{"formula": "NaBiZr2O6", "sg": "P4/mmm", "xc": "PBEsol", "lowest zone-centre optic mode frequency (negative when imaginary) [1/cm]": -168.3}
{"formula": "orthorhombic AlIn2P2As", "sg": "Imm2", "xc": "GLLB-SC", "CBM effective mass [mₑ]": 0.11}
{"formula": "monoclinic HfMg4SiO8", "sg": "C2/m", "xc": "MACE-MPA-0 (machine-learned potential)", "remark": "without LO-TO splitting", "highest Γ-point phonon frequency [1/cm]": 700}
{"formula": "zinc-blende aluminum monophosphide", "sg": "F-43m", "case": "under uniaxial strain of -1.5% in the [001] direction", "xc": "PBEsol", "remark": "without LO-TO splitting", "highest Γ-point phonon frequency [1/cm]": 438, "lab value": "unstrained AlP (F-43m): zone-centre TO phonon = 54.6 meV (300 K)"}
{"formula": "tetragonal Bi2YO4Cl", "sg": "P4/mmm", "case": "+1.5% equibiaxial strain in (110)", "xc": "PBE0@PBE", "computed minimum direct band gap [eV]": 3.494}
{"formula": "rhombohedral TiZrMn2O6", "sg": "R3", "case": "+3.6% equibiaxial strain in (0001)", "xc": "MACE-MPA-0 (machine-learned potential)", "remark": "not the ground state", "strain energy per atom [meV per atom]": 30.37, "average in-plane stress (σxx + σyy)/2 (tensile > 0) [GPa]": 10.89}
{"formula": "Mo2S3Se", "case": "freestanding sheet", "xc": "vdW-DF-cx", "CBM effective mass [mₑ]": 0.54}
{"formula": "hexagonal carborundum (SiC)", "sg": "P-6m2", "xc": "PBEsol", "average volume per atom [Å3/atom]": 9, "lab value": "SiC (24-layer polytype, R3m): volume = 10.37 Å³/atom (diffraction)"}
{"formula": "TiSnTe4", "sg": "P3m1", "xc": "PBE+D3(BJ)", "density [g/cm^3]": 6.580, "average nearest-neighbor distance [Å]": 2.857, "unit cell dimension a [Å]": 3.926, "length of lattice vector c [Å]": 12.80, "average distance from the Te site to its 3 nearest neighbors [Å]": 2.859}
{"formula": "thortveitite-type In2Ge2O7", "sg": "C2/m", "case": "-0.5% uniaxial strain along [001]", "xc": "PBEsol", "unit cell dimension a [Å]": 6.668, "length of lattice vector b [Å]": 8.888, "length of lattice vector c [Å]": 4.936, "density [g/cm^3]": 5.653, "average nearest-neighbor distance [Å]": 1.822, "shortest Ge–neighbor distance in the first coordination shell [Å]": 1.733, "lab value": "In2Ge2O7 (C2/m): a = 6.647, b = 8.773, c = 4.918 Å (300 K, X-ray diffraction, on the paper's own axes)"}
{"formula": "Se3As2S11", "sg": "P-1", "xc": "PET-OMat-S+D3(BJ) (machine-learned potential)", "shear modulus (VRH average) [GPa]": 12.05, "modulus of elasticity (Hill average) [GPa]": 30.61, "Poisson's ratio νH in the Hill approximation": 0.271}
{"formula": "tetragonal lithium chloride (LiCl)", "sg": "I4/mmm", "xc": "LDA", "average volume per atom [Å3/atom]": 19, "lab value": "LiCl (Fm-3m): volume = 17.00 Å³/atom (diffraction)"}
{"formula": "Y2ScGaN4", "sg": "R-3m", "xc": "PET-OMAD-S (machine-learned potential)", "average volume per atom [Å3/atom]": 12}
{"formula": "rhombohedral CdCaLi4Ge2", "sg": "R-3m", "case": "+1% equibiaxial strain in (0001)", "xc": "PBEsol", "near-Fermi-level density of states (DOS, window half-width ≈ 0.2 eV) [states/eV per atom]": 0.244}
{"formula": "Ba2ZrTiO6", "sg": "Fm-3m", "case": "+1% biaxial strain in the (001) plane", "xc": "PET-OMat-S (machine-learned potential)", "average volume per atom [Å3/atom]": 14}
{"formula": "tetragonal VHfS4", "sg": "P-4m2", "xc": "MACE-MPA-0 (machine-learned potential)", "remark": "doubtful", "bulk modulus B0 [GPa]": 102}
{"formula": "HfTi2NiSi4", "sg": "Pm", "xc": "PBE", "DOS(EF) [states/eV per atom]": 0.573}
{"formula": "elpasolite caesium lithium yttrium chloride", "sg": "Fm-3m", "xc": "WC", "computed minimum direct band gap [eV]": 4.777, "lab value": "band gap = 7.5 eV (estimate from optical spectroscopy)"}
{"formula": "layered perovskite MoSr2O4", "case": "under uniaxial strain of -1.2% in the [110] direction", "xc": "PBEsol", "average volume per atom [Å3/atom]": 14}
{"formula": "B2 RuAl", "case": "under uniaxial strain of -3% in the [111] direction", "xc": "PBEsol", "average volume per atom [Å3/atom]": 13, "lab value": "unstrained RuAl (Pm-3m): volume = 13.39 Å³/atom (diffraction)"}
{"formula": "cubic AlInAs2", "sg": "F-43m", "xc": "PBE", "CBM effective mass [mₑ]": 0.06}
{"formula": "MgCd5Se3Te3", "sg": "P3m1", "xc": "r2SCAN+SOC", "hole effective mass (harmonic mean over directions) [mₑ]": 0.248}
{"formula": "hexagonal cupric selenide (CuSe)", "sg": "P63mc", "xc": "PBEsol", "average nearest-neighbor distance [Å]": 2.333, "unit cell dimension a [Å]": 3.727, "length of lattice vector c [Å]": 6.540, "average distance from the Cu site to its 4 nearest neighbors [Å]": 2.343}
{"formula": "rhombohedral FeRu2LaO6", "sg": "R3", "xc": "r2SCAN", "net magnetic moment μ [μB/atom]": 0.5}
{"formula": "monoclinic Pt2Ni2GeSi3", "sg": "Pm", "xc": "PBE", "near-Fermi-level density of states (DOS, window half-width ≈ 0.4 eV) [states/eV per atom]": 0.283}
{"formula": "WCr3O8", "sg": "Pm", "case": "-1.5% biaxial strain in the (001) plane, other dimensions held", "xc": "PBE", "remark": "doubtful: the k-mesh, or the interpolation on it, may be too coarse", "net magnetic moment μ [μB/atom]": 0.6}
{"formula": "cubic MgCaGe", "sg": "F-43m", "xc": "PBEsol", "remark": "doubtful", "low-frequency dielectric constant": 17}
{"formula": "rhombohedral AlInNAs", "sg": "R3m", "case": "with the lattice vectors of InGaNAs", "xc": "PBEsol", "average nearest-neighbor distance [Å]": 2.102, "average Al-site bond length (first coordination sphere) [Å]": 1.876}
{"formula": "trigonal ZnHgCd2Se4", "sg": "P3m1", "xc": "LDA", "computed VBM–CBM gap [eV]": 0.0}
{"formula": "cubic Cr4InCuS8", "sg": "F-43m", "xc": "rSCAN", "maximum atom-resolved spin moment [Bohr magnetons]": 2.831, "lab value": "ordered moment = 2.54 μB (A-site ordered spinel (breathing pyrochlore), for Cr, 2 K, powder neutron diffraction)"}
{"formula": "orthorhombic tantalum(V) oxide (Ta2O5)", "sg": "Cmmm", "case": "+2% biaxial strain parallel to (100), zero out-of-plane strain", "xc": "PBEsol", "computed VBM–CBM gap [eV]": 2.1, "lab value": "unstrained Ta2O5 (phase not stated): band gap = 3.9 eV"}
{"formula": "rhombohedral GeZnSi2O6", "sg": "R3", "xc": "SevenNet-l3i5 (machine-learned potential)", "remark": "doubtful: it relaxed to a cell whose proportions differ from the given one's by over 8%; without LO-TO splitting", "highest Γ-point phonon frequency [1/cm]": 756}